First-principles data

With GGA-PBEsol, we obtain for Lu2S3 [R-3c] a calculated direct band gap of 2.606 eV.

With HSE06@PBE, we obtain for SiSe₂ (silicon diselenide) [C2, no. 5] (+2% biaxial strain in the (001) plane, other dimensions held) a calculated direct band gap of 2.407 eV.

Calculations on HgSe₂Zn [P3m1, no. 156] (+1.6% biaxial strain in the (10-10) plane) with HSE yield a calculated direct band gap of 0.621 eV.

With GLLB-SC, we obtain for HfS₄Sn [P-3m1, no. 164] (+1% uniaxial strain along [11-20]) a calculated direct band gap of 2.561 eV.

With HSE06@PBE, we obtain for C₅GeSi₅Sn [R3, no. 146] (+2% biaxial strain in the (0001) plane) a calculated direct band gap of 2.710 eV.

With AM05, we obtain for CaMoO₆Ti [P312, no. 149] a calculated direct band gap of 2.835 eV.

With GGA-PBEsol, we obtain for LiInW2O8 [C2/c] (+4.5% shear strain between [100] and [010]) a calculated direct band gap of 3.176 eV.

With B3PW91, we obtain for Al₂AsGaSb₂ [P3m1, no. 156] (-1.5% biaxial strain in the (0001) plane) a calculated direct band gap of 1.149 eV.

Calculations on TiSi3C4 [P-4m2] with GFN1-xTB (tight binding) yield a calculated direct band gap of 0.918 eV.

Calculations on tetragonal SrC2 [I4/mmm] with GW (G0W0@PBE) yield a calculated direct band gap of 4.400 eV.

With GGA-PBEsol, we obtain for CaH₄Mg [P2₁/m, no. 11] (-2.25% biaxial strain in the (010) plane, other dimensions held) a calculated direct band gap of 2.855 eV.

Calculations on Mg2ZnO3 [P-3m1] (+3% uniaxial strain along [0001]) with revPBE+D3(BJ) yield a calculated direct band gap of 3.121 eV.

Calculations on AgKO [I4/mmm, no. 139] with GGA-PBEsol yield a calculated direct band gap of 1.677 eV.

With HSE03, we obtain for RbAgCl2 [P-3m1] a calculated direct band gap of 3.869 eV.

Calculations on As₂In₅P₃ [Cm, no. 8] (-2.4% uniaxial strain along [010]) with GGA-PBEsol (remark: doubtful: the gap is so narrow that the bands may be crossed or inverted) yield a calculated direct band gap of 0.053 eV. Measurements on As2In5P3 (alloy, F-43m) find a band gap of 0.93 eV (film, 4 K, photoluminescence).

With r²SCAN, we obtain for As2O3 [P-3m1] a calculated direct band gap of 1.795 eV. In experiments on As2O3 (monoclinic, P21/c), the band gap is 4.0 eV.